Compound, Space group, System, Functional, Remark, Calculated band gap [eV], measured
ferroelectric orthorhombic HfO2, -, -0.8% [010] uniaxial strain, HSE06@PBE, -, 6.31, unstrained HfO2 (amorphous): band gap = 5.7 eV (electron energy loss spectroscopy)
Ag2Au7Sn3, P3m1, -, r2SCAN, -, 0.00, -
LaLuO3, P3m1, "-2.4% biaxial strain in the (0001) plane, other dimensions held", GW (G0W0 from PBE), doubtful: the result may have an error that comes from the set-up or the analysis, 4.36, "unstrained LaLuO3 (perovskite, Pnma): optical gap = 5.6 eV"
GaAlAsP, Pm, -, HSE06@PBE, -, 1.88, -
B1 PbTe, -, -, GW (G0W0 from PBE), -, 1.13, "band gap = 0.31 eV (cubic, 298 K)"
Ga2AlAs3, P3m1, -, WC, -, 0.66, -
TaPtTe4, C2/m, -, PBE+D3(BJ), -, 0.00, -
LiGeTaO5, C2/c, "+2.4% [010] uniaxial strain, lateral dimensions fixed", PBE, -, 3.72, -
GaSe, -, "free-standing 2D crystal, strained -1% along both in-plane axes", HSE06@PBE, -, 3.20, -
Mn2PAs, Pmn21, "(001) biaxial strain, ε = -3%", PBE, -, 0.00, -
NaLaTi2O6, Amm2, -1.2% biaxial strain in the (010) plane, PBE, -, 1.90, -
ReNbMo2S8, P-6m2, -, LDA, -, 0.00, -
SnZnSe2, R-3m, -, PBE, -, 0.00, -
Ti2SeS, Pmm2, "(010) biaxial strain, ε = +3.6%", LDA, -, 0.00, -
WO3, Cmcm, -, HSE06@PBE, -, 2.95, WO3 (P21/c): band gap = 2.7 eV
In2PAs, P3m1, +3% biaxial strain in the (0001) plane, AM05, doubtful: the gap is so narrow that the bands may be crossed or inverted, 0.07, -
FeCoPdCu, Pmmm, "(001) biaxial strain, ε = -3%", PBE, -, 0.00, -
Ga2PCl, R3m, -, PBE0@PBE, -, 2.96, -
GaAlAs2, P1, -, rSCAN, -, 1.35, -
InVGe2, R3m, -, r2SCAN, -, 0.00, -
FeSi-type RuSi, -, "(001) biaxial strain, ε = +0.75%", PBE0, "doubtful: the step to a band edge, which was taken from another method's bands, may not hold here", 1.34, unstrained RuSi (P213): band gap = 0.26 eV (electrical transport)
Re3O4, R-3m, under an applied pressure of 6 GPa, PBE, -, 0.00, -
orthorhombic ZnSiN2, Pna21, "(001) biaxial strain, ε = -0.5%", PBE0@PBE, -, 5.69, -
Mo3WS8, Imm2, "ε_biax = +2% in the (010) plane, all other strains zero", r2SCAN+D3(BJ), -, 0.66, -